| compound | space group | method | mean atomic volume at T = 300 K (r²SCAN, lattice vibrations included) [Å³ per atom] | experimental value |
|---|---|---|---|---|
| lanthanum gold silicide La3Au4Si4 | Immm | r²SCAN, at 300 K with vibrations | 21.88 | - |
| Ba(OH)2·H2O | Pm | r²SCAN+rVV10, at 300 K with vibrations | 10.56 | - |
| BaSiF6 | R-3m | r²SCAN, at 300 K with vibrations | 13.33 | volume 13.08 Å³/atom (diffraction) |
| lanthanum gadolinium lead carbide La4Gd2Pb2C | I4/mmm | r²SCAN+rVV10, at 300 K with vibrations | 28.87 | - |
| BeSiO3 | Aem2 | r²SCAN, at 300 K with vibrations | 10.61 | - |
| Sc-Cu-Hg compound Sc2CuHg | Fm-3m | r²SCAN, at 300 K with vibrations | 19.56 | - |